Relaxed structures from a DFT study of Bi on Si's site in HfSiO4 (I41/amd)

They can include metastable forms and reference structures, such as a clean host or a free molecule. Learned potentials proposed many of the starting structures, and made any amorphous part.

A periodic cell (BiHf16O64Si15, charge -4, atomic moments summing to 0.8 μB), relaxed in r2SCAN with forces of up to 0.16 eV/Å left:
96
Lattice="6.5812 -6.5812 5.9708 6.5812 6.5812 5.9708 -6.5812 -6.5812 5.9708" pbc="T T T"
O -1.171 -1.694 2.655
O 1.263 -1.689 2.695
Hf 3.217 1.594 3.715
Si 0.031 -1.716 3.767
O 3.272 -2.9 4.149
O 3.3 -0.473 4.166
O -0.024 -2.955 4.811
O -0.001 -0.519 4.865
Hf -0.126 -5.077 5.229
Si 3.265 -1.684 5.227
O 1.995 -4.976 5.648
O 4.432 -4.948 5.59
O -2.216 -5.097 5.668
O 2.109 1.577 5.708
O 4.552 1.639 5.675
O 2.05 -1.679 6.305
O 4.476 -1.65 6.289
O -5.145 -6.016 6.582
Si -3.663 -5.108 6.685
Si 3.237 -4.919 6.689
Hf -0.039 -1.654 6.726
Hf 6.543 -1.732 6.741
Si 3.333 1.64 6.735
Hf 6.721 5.015 6.72
O 6.54 -3.715 7.002
O 0.006 -6.169 7.141
O -0.048 -3.744 7.128
O 6.614 0.452 7.103
O 6.613 2.889 7.156
O 3.268 -6.12 7.802
O -3.458 -3.84 7.806
O 3.264 -3.687 7.761
O 3.307 0.436 7.818
O 3.309 2.883 7.784
O -3.12 -6.219 7.87
Hf -3.231 -8.254 8.22
Hf 3.332 -8.2 8.212
Bi 5.917 -5.617 8.213
Si 0.008 -4.939 8.223
Hf 3.277 -1.6 8.206
Si 6.593 1.638 8.203
O -1.194 -8.222 8.607
O 1.252 -8.218 8.642
O 7.692 -1.826 8.62
O -1.28 -1.696 8.646
O 1.151 -1.604 8.607
O 5.311 -1.492 8.556
O -1.18 -4.919 9.323
O 1.26 -4.923 9.269
O 5.362 1.639 9.284
O 7.786 1.584 9.301
O 7.812 -4.996 9.421
Si 0.009 -8.198 9.69
Hf 3.39 -4.808 9.707
Si 6.423 -2.032 9.741
Si -0.05 -1.64 9.71
Hf 9.878 1.591 9.702
Hf 3.288 1.724 9.722
O 5.509 -3.512 9.853
O 3.454 -9.326 10.018
O 3.306 -6.949 10.126
O 3.1 -2.788 10.064
O 9.83 -0.48 10.099
O 9.905 -2.897 10.157
O 3.206 -0.394 10.17
O -0.053 -9.424 10.714
O 0.007 -6.981 10.753
O 0.041 -2.854 10.782
O 6.431 -0.586 10.758
O -0.056 -0.431 10.802
O 7.251 -2.773 11.041
Hf 6.653 -4.79 11.135
Si 3.293 -8.195 11.181
Hf 0.022 -4.928 11.197
Si 9.918 -1.658 11.216
Si 3.301 -1.649 11.198
Hf 0.16 -11.46 11.264
O 2.179 -10.865 11.354
O 4.52 -5.01 11.598
O 2.098 -4.909 11.612
O 2.054 -8.208 12.24
O 4.556 -1.746 12.227
O 4.469 -8.283 12.299
O 2.162 -1.846 12.333
O 11.164 -1.648 12.27
O 8.787 -1.493 12.378
Si 3.31 -5 12.688
Hf 6.675 -1.661 12.672
O 6.54 -6.188 13.112
O 6.553 -3.724 13.154
O 3.25 -6.23 13.751
O 3.343 -3.8 13.791
Hf 3.181 -8.349 14.186
Si 6.552 -4.979 14.184
O 7.806 -4.98 15.214
O 5.34 -4.995 15.25

A periodic cell (BiHf42O168Si41, charge +1), relaxed in r2SCAN with forces of up to 0.13 eV/Å left:
252
Lattice="-13.1625 0 5.9708 -6.5812 -13.1625 0 3.2906 3.2906 14.927" pbc="T T T"
O -4.518 -8.201 0.32
Si -3.29 -4.936 0.746
O -6.717 -10.156 0.796
O -6.653 -12.828 0.869
O -9.831 -12.727 1.83
O -3.305 -6.156 1.824
O -3.284 -3.722 1.83
Bi -6.431 -11.438 2.232
Si -6.578 -4.888 2.248
Hf -3.281 -1.643 2.242
O -5.386 -8.33 2.638
O -7.797 -8.248 2.641
O -1.208 -1.621 2.65
O -5.354 -1.628 2.661
O -11.971 -11.511 3.323
O -7.794 -4.92 3.323
O -5.361 -4.913 3.319
O -7.863 -11.533 3.583
Si -6.593 -8.241 3.739
Hf -9.87 -4.936 3.734
Hf -3.291 -4.929 3.734
Si -6.573 -1.636 3.739
Hf -9.937 -11.516 3.774
O -9.866 -7.013 4.144
O -3.322 -7.02 4.133
O -9.86 -2.86 4.146
O -3.279 -2.856 4.145
O -9.89 -9.445 4.154
O -3.304 -0.425 4.158
O -13.173 -9.456 4.813
O -6.592 -9.456 4.832
O -13.166 -7.034 4.813
O -6.567 -7.01 4.794
O -6.576 -2.855 4.815
O -6.584 -0.421 4.819
O -0.015 -0.436 4.859
Hf -13.19 -11.52 5.237
Si -9.875 -8.225 5.23
Hf -13.16 -4.977 5.219
Hf -6.583 -4.93 5.221
Si -9.869 -1.643 5.223
Si -3.289 -1.645 5.233
Hf -6.605 -11.529 5.413
O -17.716 -11.512 5.647
O -11.091 -4.943 5.639
O -8.658 -4.934 5.638
O -4.509 -4.928 5.63
O -2.076 -4.935 5.628
O -15.26 -11.512 5.656
O -11.118 -11.513 5.656
O -8.688 -11.516 5.724
O -15.252 -8.257 6.312
O -11.092 -8.226 6.309
O -8.657 -8.227 6.308
O -4.509 -8.242 6.306
O -11.088 -1.664 6.3
O -8.659 -1.627 6.312
O -4.509 -1.644 6.308
O -2.075 -1.644 6.315
Si -16.484 -11.521 6.716
Hf -13.163 -8.242 6.717
Hf -6.584 -8.213 6.725
Si -9.875 -4.936 6.718
Si -3.292 -4.93 6.707
Hf -13.159 -1.737 6.674
Hf -6.579 -1.647 6.721
Si -9.917 -11.512 6.76
O -13.154 -10.306 7.137
O -13.169 -6.18 7.131
O -6.589 -6.149 7.117
O -13.155 -3.755 7.14
O -6.592 -3.718 7.122
O -6.571 0.428 7.138
O -6.601 -10.294 7.192
O -0.017 0.422 7.199
O -16.549 -10.317 7.819
O -9.903 -10.292 7.829
O -9.875 -6.149 7.799
O -3.294 -6.147 7.779
O -9.883 -3.716 7.796
O -3.292 -3.713 7.788
O -9.929 0.438 7.817
O -3.324 0.433 7.828
Si -13.112 -11.52 8.211
Hf -16.453 -8.221 8.21
Hf -9.875 -8.219 8.219
Hf -3.286 -8.223 8.195
Si -13.164 -4.972 8.217
Si -6.59 -4.934 8.201
Hf -9.867 -1.65 8.216
Hf -3.289 -1.636 8.216
Si 0.01 1.648 8.269
O -14.388 -8.247 8.625
O -11.954 -8.231 8.626
O -7.799 -8.216 8.623
O -5.366 -8.223 8.621
O -1.212 -1.651 8.626
O -11.953 -1.569 8.625
O -7.799 -1.635 8.623
O -5.368 -1.641 8.622
O -14.331 -11.514 9.284
O -11.918 -11.515 9.307
O -14.384 -4.958 9.286
O -11.948 -4.957 9.291
O -7.805 -4.929 9.282
O -5.371 -4.934 9.269
O -1.208 1.647 9.331
O 1.244 1.649 9.305
O -18.366 -11.576 9.7
Hf -9.852 -11.506 9.725
Si -13.168 -8.237 9.706
Si -6.582 -8.223 9.702
Hf -9.874 -4.935 9.704
Hf -3.292 -4.913 9.67
Si -13.165 -1.633 9.718
Si -6.581 -1.635 9.704
Si 0.007 -1.645 9.704
Hf -16.304 -11.522 9.784
O -16.418 -9.452 10.134
O -9.866 -9.433 10.13
O -9.877 -7.004 10.118
O -3.287 -6.993 10.082
O -9.891 -2.854 10.114
O -3.292 -2.838 10.101
O -9.819 -0.427 10.142
O -3.28 -0.412 10.126
O -13.162 -9.452 10.787
O -6.585 -9.441 10.781
O -13.171 -7.017 10.78
O -6.588 -7.004 10.777
O -13.152 -2.87 10.769
O -6.586 -2.852 10.778
O -6.576 -0.418 10.784
O 0.007 -0.43 10.784
Si -3.29 -8.218 11.135
Si -16.454 -8.225 11.199
Si -9.876 -8.215 11.202
Hf -13.161 -4.943 11.192
Hf -6.583 -4.927 11.18
Si -9.863 -1.65 11.21
Si -3.285 -1.633 11.193
Hf -6.523 1.646 11.219
Hf 0.018 1.644 11.213
O -15.195 -11.523 11.635
O -11.089 -4.934 11.607
O -8.659 -4.929 11.601
O -4.512 -4.868 11.56
O -2.071 -4.869 11.561
O -4.48 1.661 11.623
O -2.055 1.66 11.625
O -17.66 -11.524 11.767
O -4.518 -8.223 12.204
O -15.236 -8.211 12.274
O -11.092 -8.219 12.279
O -8.661 -8.213 12.283
O -8.647 -1.659 12.287
O -11.082 -1.634 12.286
O -4.501 -1.627 12.273
O -2.07 -1.634 12.274
Si -3.291 -4.878 12.625
Hf -13.163 -8.224 12.691
Hf -6.604 -8.222 12.675
Si -9.871 -4.934 12.684
Hf -13.159 -1.663 12.7
Hf -6.578 -1.646 12.69
Hf 0.006 -1.65 12.685
Si -9.814 1.639 12.747
Si -3.264 1.67 12.702
O -13.136 -10.301 13.106
O -6.569 -10.305 13.098
O -13.155 -6.152 13.091
O -6.576 -6.145 13.089
O -13.157 -3.724 13.09
O -6.591 -3.714 13.087
O -6.551 0.432 13.107
O 0.003 0.423 13.104
O -3.288 -6.128 13.63
O -3.289 -3.679 13.739
O -16.373 -10.299 13.8
O -9.856 -10.281 13.779
O -9.871 -6.149 13.765
O -9.868 -3.722 13.768
O -9.79 0.419 13.813
O -3.272 0.452 13.774
Hf -3.326 -8.233 13.995
Hf -9.876 -8.213 14.187
Si -13.157 -4.939 14.172
Si -6.589 -4.928 14.167
Hf -9.859 -1.655 14.194
Hf -3.283 -1.593 14.168
Si -6.552 1.648 14.189
Si 0.007 1.642 14.18
O -5.387 -8.238 14.533
O -14.376 -8.221 14.588
O -11.944 -8.222 14.594
O -7.809 -8.22 14.61
O -11.938 -1.65 14.596
O -7.781 -1.655 14.598
O -5.348 -1.644 14.596
O -1.215 -1.638 14.593
O -14.377 -4.935 15.241
O -5.366 -4.883 15.235
O -11.945 -4.936 15.256
O -7.795 -4.95 15.26
O -7.762 1.645 15.271
O -5.338 1.65 15.267
O 1.226 1.612 15.252
O -1.203 1.661 15.267
Hf -3.3 -4.803 15.598
Si -13.163 -8.225 15.669
Si -6.57 -8.228 15.662
Hf -9.873 -4.94 15.668
Si -6.566 -1.649 15.676
Hf -9.839 1.628 15.682
Hf -3.276 1.672 15.685
O -16.448 -9.449 16.067
O -9.882 -9.433 16.096
O -9.887 -7.004 16.091
O -9.863 -2.879 16.088
O -3.279 -2.813 16.095
O -9.863 -0.452 16.095
O -3.284 -0.393 16.09
O -13.157 -9.439 16.754
O -13.165 -7.01 16.751
O -6.521 -7.015 16.752
O -13.154 -2.86 16.754
O -6.568 -2.864 16.758
O -6.565 -0.434 16.757
Si -9.895 -8.217 17.169
Hf -13.163 -4.93 17.152
Hf -6.583 -4.935 17.163
Si -9.866 -1.667 17.17
Hf -6.563 1.641 17.164
O -8.653 -4.952 17.58
O -11.09 -4.945 17.577
O -11.075 1.59 17.561
O -8.638 1.592 17.556
O -4.497 1.657 17.588
O -15.238 -8.226 18.191
O -8.65 -1.67 18.25
O -11.105 -8.223 18.257
O -11.081 -1.667 18.251
Hf -13.167 -8.224 18.646
Si -9.857 1.592 18.626
Si -9.875 -4.955 18.654
O -13.184 -6.157 19.067
O -13.155 -3.721 19.07
O -6.593 2.869 19.075
O -9.864 2.837 19.64
O -9.859 0.393 19.73
Si -13.168 -4.939 20.144
O -11.941 -1.655 20.57

A periodic cell (BiHf42O168Si41, charge -1), relaxed in r2SCAN with forces of up to 0.11 eV/Å left:
252
Lattice="-13.1625 0 5.9708 -6.5812 -13.1625 0 3.2906 3.2906 14.927" pbc="T T T"
O -4.504 -8.228 0.321
Si -3.285 -4.938 0.747
O -6.569 -10.321 0.981
O -3.293 -6.15 1.832
O -3.277 -3.715 1.821
O -9.853 -12.715 1.877
Bi -7.043 -11.949 2.236
Si -6.578 -4.95 2.236
Hf -3.281 -1.638 2.242
O -5.375 -8.233 2.643
O -1.193 -1.616 2.604
O -7.807 -8.267 2.697
O -5.353 -1.641 2.657
O -11.974 -11.5 3.346
O -7.795 -4.93 3.315
O -5.36 -4.925 3.316
O -5.407 -11.502 3.493
Hf -9.865 -4.938 3.723
Hf -3.292 -4.931 3.731
Si -6.574 -1.637 3.733
O -8.01 -10.931 3.831
Si -6.568 -8.222 3.752
Hf -9.93 -11.468 3.902
O -9.822 -2.867 4.1
O -3.272 -2.849 4.147
O -10.068 -9.392 4.187
O -9.863 -6.987 4.166
O -3.301 -6.999 4.152
O -3.272 -0.419 4.168
O -13.172 -9.447 4.822
O -13.161 -7.026 4.814
O -6.591 -6.967 4.798
O -6.573 -2.854 4.809
O -6.575 -0.422 4.814
O -0.067 -0.404 4.786
O -6.432 -9.342 4.926
Hf -13.198 -11.517 5.239
Hf -13.155 -4.974 5.224
Hf -6.583 -4.922 5.221
Si -9.837 -1.672 5.201
Si -3.285 -1.639 5.239
Hf -6.627 -11.426 5.314
Si -9.907 -8.193 5.255
O -17.59 -11.37 5.525
O -11.083 -4.939 5.637
O -8.652 -4.917 5.641
O -4.505 -4.923 5.637
O -2.073 -4.928 5.637
O -15.222 -11.523 5.66
O -11.141 -11.51 5.709
O -8.707 -11.657 5.865
O -15.242 -8.231 6.308
O -8.668 -8.247 6.308
O -4.486 -8.181 6.344
O -11.037 -1.831 6.269
O -8.63 -1.634 6.288
O -4.511 -1.641 6.31
O -2.085 -1.648 6.334
O -11.103 -8.181 6.355
O -19.176 -12.938 6.64
Hf -13.111 -1.698 6.564
Si -16.476 -11.5 6.706
Hf -13.176 -8.239 6.736
Hf -6.575 -8.195 6.731
Si -9.868 -4.933 6.721
Si -3.29 -4.93 6.716
Hf -6.579 -1.639 6.725
Si -9.958 -11.547 6.833
O -13.169 -6.177 7.14
O -6.587 -6.135 7.13
O -13.148 -3.756 7.11
O -6.583 -3.707 7.134
O -13.186 -10.301 7.156
O -6.623 -10.277 7.181
O -6.595 0.427 7.153
O -0.002 0.422 7.162
O -16.486 -10.303 7.808
O -9.868 -6.152 7.801
O -3.282 -6.145 7.795
O -9.853 -3.73 7.815
O -3.298 -3.718 7.8
O -9.928 0.423 7.759
O -9.948 -10.302 7.869
O -3.428 0.41 7.908
Si -13.206 -11.519 8.236
Hf -16.475 -8.235 8.213
Hf -9.886 -8.225 8.238
Hf -3.293 -8.224 8.21
Si -13.159 -4.95 8.207
Si -6.583 -4.923 8.212
Hf -3.303 -1.653 8.24
Hf -9.882 -1.643 8.195
Si -0.036 1.642 8.228
O -14.396 -8.228 8.635
O -11.959 -8.228 8.65
O -7.811 -8.211 8.635
O -5.373 -8.213 8.633
O -5.377 -1.662 8.637
O -11.932 -1.644 8.621
O -7.81 -1.646 8.626
O -1.226 -1.645 8.632
O -14.424 -11.523 9.302
O -11.994 -11.508 9.328
O -14.377 -4.935 9.286
O -11.946 -4.942 9.291
O -7.795 -4.935 9.296
O -5.365 -4.935 9.286
O -1.253 1.63 9.307
O 1.193 1.653 9.28
Hf -16.557 -11.513 9.726
Si -13.181 -8.227 9.717
Si -6.592 -8.223 9.709
Hf -9.867 -4.93 9.703
Hf -3.288 -4.937 9.692
Si -6.598 -1.651 9.709
Si -13.157 -1.642 9.688
Si -0.005 -1.648 9.703
Hf -3.333 1.64 9.758
O -16.469 -9.431 10.131
O -9.875 -9.44 10.15
O -9.874 -7.005 10.129
O -3.29 -7.013 10.098
O -9.875 -2.863 10.121
O -3.294 -2.863 10.12
O -9.877 -0.427 10.11
O -3.296 -0.436 10.16
O -13.179 -9.438 10.799
O -6.593 -9.446 10.78
O -13.174 -7.006 10.79
O -6.592 -7.01 10.792
O -13.172 -2.853 10.772
O -6.596 -2.868 10.788
O -6.593 -0.438 10.791
O -0.016 -0.436 10.785
Si -16.457 -8.214 11.205
Si -9.868 -8.217 11.214
Si -3.305 -8.235 11.17
Hf -13.162 -4.93 11.194
Hf -6.577 -4.941 11.199
Si -3.293 -1.661 11.218
Si -9.881 -1.639 11.191
Hf -6.617 1.642 11.196
Hf -0.02 1.637 11.186
O -15.243 -11.52 11.622
O -11.089 -4.936 11.609
O -8.654 -4.943 11.614
O -4.504 -4.916 11.586
O -2.07 -4.912 11.581
O -4.526 1.642 11.633
O -2.09 1.637 11.629
O -17.681 -11.5 11.678
O -4.522 -8.207 12.241
O -15.232 -8.223 12.277
O -11.087 -8.217 12.289
O -8.651 -8.22 12.293
O -4.514 -1.665 12.288
O -2.075 -1.665 12.291
O -11.102 -1.633 12.267
O -8.668 -1.646 12.277
Hf -13.164 -8.226 12.694
Hf -6.566 -8.236 12.699
Si -9.873 -4.941 12.688
Si -3.285 -4.919 12.664
Hf -6.588 -1.655 12.69
Hf -13.176 -1.625 12.683
Hf -0.001 -1.647 12.689
Si -9.865 1.648 12.706
Si -3.304 1.637 12.708
O -13.16 -10.302 13.105
O -6.588 -10.31 13.081
O -6.566 -6.163 13.115
O -13.158 -6.146 13.099
O -13.162 -3.711 13.094
O -6.581 -3.732 13.101
O -6.584 0.42 13.104
O 0.001 0.423 13.106
O -3.276 -6.153 13.693
O -16.437 -10.299 13.782
O -9.875 -10.304 13.782
O -9.872 -6.156 13.77
O -9.876 -3.723 13.762
O -3.29 -3.72 13.76
O -9.86 0.425 13.781
O -3.294 0.419 13.782
Hf -3.211 -8.261 14.092
Hf -9.87 -8.228 14.192
Si -13.159 -4.927 14.174
Si -6.576 -4.942 14.191
Hf -9.879 -1.655 14.178
Hf -3.292 -1.669 14.2
Si -6.576 1.639 14.177
Si 0.005 1.649 14.174
O -5.345 -8.292 14.624
O -14.378 -8.228 14.59
O -11.944 -8.231 14.596
O -7.793 -8.233 14.61
O -11.953 -1.65 14.592
O -7.801 -1.67 14.589
O -5.369 -1.658 14.593
O -1.212 -1.641 14.599
O -14.378 -4.929 15.247
O -7.792 1.64 15.25
O 1.227 1.666 15.244
O -11.944 -4.931 15.255
O -7.8 -4.94 15.26
O -5.365 -4.933 15.271
O -5.359 1.638 15.259
O -1.205 1.659 15.264
Hf -3.29 -5.019 15.65
Hf -9.881 1.624 15.646
Si -13.164 -8.232 15.67
Si -6.583 -8.222 15.694
Hf -9.868 -4.941 15.674
Si -6.585 -1.663 15.67
Hf -3.284 1.639 15.681
O -16.472 -9.46 16.079
O -9.865 -9.444 16.098
O -9.876 -7.015 16.091
O -9.878 -2.879 16.077
O -3.293 -2.874 16.087
O -9.868 -0.461 16.068
O -3.286 -0.433 16.092
O -13.16 -9.451 16.743
O -13.161 -7.01 16.74
O -6.583 -0.44 16.736
O -6.573 -6.996 16.761
O -13.161 -2.864 16.752
O -6.581 -2.873 16.758
Hf -6.58 1.636 17.148
Si -9.877 -8.226 17.176
Hf -13.159 -4.933 17.156
Hf -6.581 -4.947 17.188
Si -9.872 -1.667 17.159
O -11.114 1.521 17.492
O -8.66 1.575 17.522
O -11.088 -4.94 17.577
O -8.668 -4.925 17.568
O -4.497 1.655 17.575
O -15.227 -8.239 18.19
O -11.103 -8.23 18.244
O -11.088 -1.669 18.239
O -8.652 -1.67 18.236
Hf -13.153 -8.213 18.646
Si -9.904 1.565 18.561
Si -9.873 -4.949 18.659
O -13.128 -6.127 19.037
O -13.162 -3.711 19.072
O -6.604 2.856 19.073
O -9.999 2.82 19.524
O -9.868 0.377 19.68
Si -13.159 -4.934 20.144
O -11.94 -1.655 20.565

A periodic cell (BiHf42O168Si41, charge -3), relaxed in r2SCAN with forces of up to 0.13 eV/Å left:
252
Lattice="-13.1625 0 5.9708 -6.5812 -13.1625 0 3.2906 3.2906 14.927" pbc="T T T"
O -4.499 -8.21 0.338
Si -3.289 -4.912 0.757
O -6.583 -10.247 1.077
O -10.004 -12.637 1.841
O -3.287 -6.13 1.839
O -3.285 -3.685 1.824
O -9.289 -10.459 2.186
Si -6.574 -4.937 2.246
Hf -3.297 -1.55 2.203
Bi -7.324 -11.775 2.456
O -1.206 -1.573 2.626
O -7.806 -8.203 2.682
O -5.36 -8.21 2.68
O -5.357 -1.641 2.655
O -11.982 -11.457 3.339
O -7.776 -4.921 3.342
O -5.354 -4.922 3.326
O -5.384 -11.531 3.494
Si -6.585 -8.212 3.744
Hf -9.863 -4.964 3.719
Hf -3.288 -4.917 3.727
Si -6.571 -1.638 3.737
Hf -9.955 -11.496 3.899
O -9.828 -2.873 4.111
O -3.278 -2.855 4.147
O -9.968 -9.428 4.231
O -9.885 -6.981 4.197
O -3.291 -6.993 4.162
O -3.282 -0.425 4.168
O -13.162 -9.441 4.831
O -13.135 -7.018 4.806
O -6.577 -6.987 4.824
O -6.563 -2.85 4.82
O -6.564 -0.417 4.811
O -0.044 -0.431 4.813
O -6.595 -9.398 4.864
Hf -13.204 -11.511 5.249
Hf -13.157 -4.944 5.233
Hf -6.581 -4.927 5.233
Si -9.838 -1.676 5.209
Si -3.285 -1.654 5.233
Hf -6.542 -11.478 5.299
Si -9.9 -8.191 5.258
O -17.609 -11.388 5.562
O -11.086 -4.927 5.645
O -4.505 -4.925 5.647
O -2.072 -4.93 5.643
O -15.23 -11.521 5.673
O -11.141 -11.522 5.731
O -8.69 -11.515 5.69
O -8.646 -4.92 5.655
O -15.236 -8.223 6.306
O -8.674 -8.211 6.333
O -4.505 -8.22 6.324
O -11.034 -1.796 6.285
O -2.081 -1.653 6.324
O -8.623 -1.639 6.289
O -4.504 -1.642 6.313
O -11.104 -8.2 6.357
Hf -13.114 -1.612 6.607
Si -16.484 -11.5 6.725
Hf -13.175 -8.233 6.735
Hf -6.593 -8.211 6.731
Si -9.87 -4.927 6.723
Si -3.288 -4.936 6.722
Hf -6.578 -1.643 6.73
O -19.265 -12.899 6.768
Si -9.892 -11.517 6.776
O -13.171 -6.172 7.14
O -6.58 -6.142 7.141
O -13.156 -3.745 7.116
O -6.574 -3.715 7.143
O -13.189 -10.303 7.155
O -6.615 -10.273 7.188
O -6.6 0.422 7.151
O -0.034 0.422 7.166
O -16.474 -10.295 7.817
O -9.889 -10.297 7.841
O -3.284 -6.153 7.798
O -9.878 -6.146 7.802
O -9.85 -3.724 7.817
O -3.289 -3.721 7.801
O -9.907 0.422 7.774
O -3.305 0.422 7.84
Si -13.195 -11.524 8.233
Hf -16.481 -8.224 8.215
Hf -9.883 -8.217 8.229
Hf -3.292 -8.229 8.227
Si -13.161 -4.939 8.204
Si -6.577 -4.931 8.229
Hf -3.293 -1.653 8.229
Hf -9.884 -1.637 8.204
Si -0.023 1.647 8.23
O -14.395 -8.229 8.636
O -11.961 -8.235 8.649
O -7.808 -8.213 8.637
O -5.369 -8.22 8.629
O -11.924 -1.673 8.64
O -7.801 -1.66 8.626
O -5.369 -1.654 8.636
O -1.227 -1.659 8.635
O -14.401 -11.528 9.309
O -11.961 -11.526 9.298
O -14.376 -4.935 9.289
O -11.948 -4.944 9.289
O -7.8 -4.938 9.294
O -5.35 -4.935 9.287
O -1.236 1.635 9.313
O 1.211 1.642 9.277
Hf -16.568 -11.513 9.722
Si -13.183 -8.238 9.719
Si -6.585 -8.225 9.712
Hf -9.864 -4.928 9.705
Hf -3.285 -4.946 9.712
Si -6.591 -1.658 9.714
Si -13.156 -1.646 9.691
Si -0.003 -1.649 9.704
Hf -3.311 1.643 9.735
O -16.459 -9.43 10.134
O -9.887 -9.445 10.135
O -9.879 -7.011 10.113
O -3.284 -7.024 10.111
O -9.884 -2.862 10.128
O -3.289 -2.863 10.119
O -9.855 -0.429 10.118
O -3.3 -0.437 10.136
O -13.171 -9.451 10.8
O -6.587 -9.46 10.764
O -13.182 -7.016 10.791
O -6.585 -7.011 10.778
O -13.178 -2.866 10.771
O -6.587 -2.877 10.787
O -6.588 -0.447 10.79
O -0.014 -0.437 10.786
Si -16.455 -8.215 11.208
Si -9.879 -8.221 11.202
Si -3.306 -8.236 11.209
Hf -13.166 -4.942 11.191
Si -3.294 -1.656 11.211
Si -9.878 -1.639 11.199
Hf -6.606 1.616 11.199
Hf -0.005 1.64 11.192
Hf -6.579 -4.949 11.258
O -15.215 -11.523 11.64
O -11.108 -4.981 11.598
O -8.686 -4.911 11.597
O -4.482 -4.938 11.584
O -2.054 -4.926 11.59
O -4.515 1.631 11.612
O -2.088 1.634 11.626
O -17.641 -11.502 11.694
O -15.238 -8.224 12.289
O -11.092 -8.209 12.281
O -8.66 -8.229 12.265
O -4.531 -8.211 12.258
O -8.668 -1.665 12.288
O -4.511 -1.664 12.284
O -11.108 -1.603 12.261
O -2.072 -1.647 12.28
Hf -13.158 -8.241 12.704
Hf -6.575 -8.243 12.724
Si -9.895 -4.927 12.681
Si -3.274 -4.929 12.674
Hf -6.584 -1.735 12.718
Hf -13.168 -1.635 12.687
Hf -0.004 -1.646 12.698
Si -9.83 1.644 12.725
Si -3.307 1.628 12.701
O -6.555 -10.341 13.045
O -13.152 -10.319 13.111
O -13.159 -6.155 13.105
O -6.65 -6.156 13.053
O -6.564 -3.798 13.088
O -13.157 -3.718 13.095
O -6.566 0.399 13.103
O 0.005 0.416 13.117
O -3.271 -6.144 13.729
O -10.014 -3.689 13.715
O -3.262 -3.705 13.741
O -16.416 -10.299 13.798
O -9.911 -10.317 13.775
O -9.808 -6.132 13.776
O -9.848 0.422 13.794
O -3.3 0.411 13.775
Hf -3.266 -8.253 14.235
Hf -9.826 -8.241 14.185
Si -13.146 -4.934 14.181
Hf -9.873 -1.661 14.192
Hf -3.295 -1.671 14.203
Si -6.571 1.614 14.177
Si 0.001 1.658 14.173
Si -6.738 -5.055 14.3
O -7.814 -8.473 14.551
O -14.377 -8.234 14.601
O -11.947 -8.242 14.591
O -5.396 -8.191 14.595
O -5.369 -1.689 14.602
O -11.961 -1.627 14.585
O -7.8 -1.623 14.605
O -1.212 -1.634 14.601
O -5.376 -4.836 15.246
O -7.925 -4.278 15.158
O -1.226 1.649 15.243
O -14.371 -4.934 15.251
O -11.936 -4.94 15.264
O -7.787 1.631 15.255
O -5.361 1.624 15.268
O 1.207 1.701 15.257
O -7.239 -6.371 15.476
Hf -3.326 -4.993 15.647
Si -13.155 -8.241 15.677
Si -6.64 -7.968 15.692
Hf -9.805 -4.919 15.658
Si -6.584 -1.693 15.688
Hf -9.867 1.625 15.665
Hf -3.292 1.643 15.678
O -16.469 -9.458 16.1
O -9.897 -9.458 16.116
O -9.91 -7.028 16.076
O -9.963 -2.857 16.091
O -3.275 -2.851 16.091
O -9.873 -0.446 16.084
O -3.293 -0.421 16.102
O -13.159 -7.017 16.749
O -6.574 -0.444 16.739
O -13.162 -9.459 16.751
O -13.154 -2.865 16.752
O -6.523 -2.857 16.823
Hf -6.561 -5.038 17.087
Si -9.902 -8.224 17.173
Hf -13.135 -4.939 17.159
Si -9.89 -1.654 17.172
Hf -6.577 1.623 17.157
O -11.099 1.54 17.508
O -8.654 1.592 17.541
O -8.637 -4.986 17.564
O -11.07 -4.937 17.588
O -4.499 1.647 17.589
O -15.233 -8.234 18.229
O -8.661 -1.664 18.237
O -11.109 -8.23 18.263
O -11.097 -1.643 18.26
Si -9.894 1.59 18.589
Hf -13.183 -8.218 18.665
Si -9.849 -4.949 18.656
O -13.13 -6.129 19.052
O -13.157 -3.709 19.075
O -6.597 2.853 19.082
O -9.976 2.841 19.564
O -9.868 0.397 19.695
Si -13.163 -4.928 20.152
O -11.944 -1.649 20.574
